According to r²SCAN, CdCsLiSe2 in I-4m2 has a volume of 28.8 Å³ per atom.

At the r2SCAN+D4 level, AgLiO2 in C2/c shows a volume of 11.4 Å³ per atom.

At the GFN1-xTB (tight binding) level, zincblende GeSn (pressurized to 1 GPa) shows a volume of 27.9 Å³ per atom.

According to GGA-PBEsol, In2Lu5Ru4Y in I4/mmm has a volume of 20.1 Å³ per atom.

At the r2SCAN+rVV10 level, Al2WZn in I-4m2 (under biaxial strain of +2% in the (001) plane) shows a volume of 14.8 Å³ per atom.

According to SevenNet-l3i5+D3(BJ) (machine-learned potential), AgHgPSe4 in Pc has a volume of 24.0 Å³ per atom.

According to GGA-PBEsol, Hf3NbPd8 in Immm has a volume of 16.3 Å³ per atom.

According to PET-MAD-S 1.6+D3(BJ) (machine-learned potential), BeO in I4/m (under biaxial strain of +4.5% in the (001) plane) has a volume of 8.4 Å³ per atom. Measurements on unstrained BeO (P63mc) find a volume of 6.90 Å³/atom (diffraction).

At the GGA-PBEsol level, Y3LuO in Pm-3m shows a volume of 22.7 Å³ per atom.

At the vdW-DF-cx level, AuSbSn in P3m1 (pressurized to 6 GPa) shows a volume of 23.2 Å³ per atom.

According to r²SCAN, AgCd3NbTa5 in Amm2 has a volume of 18.7 Å³ per atom.

According to PET-MAD-S 1.6 (machine-learned potential), Li4PbRh4Si3 in I4mm has a volume of 16.9 Å³ per atom.

According to GGA-PBEsol, HfInPd6 in P4/mmm has a volume of 15.6 Å³ per atom.

At the GGA-PBEsol level, plattnerite (O2Pb) (under biaxial strain of +1% in the (110) plane) shows a volume of 14.4 Å³ per atom. Measurements on unstrained O2Pb (P42/mnm) find a volume of 13.88 Å³/atom (diffraction).

At the vdW-DF3-opt1 level, ScAsS4 in P-1 shows a volume of 22.0 Å³ per atom.

At the DFT-LDA level, AlGa4N6Y in P3m1 shows a volume of 12.0 Å³ per atom.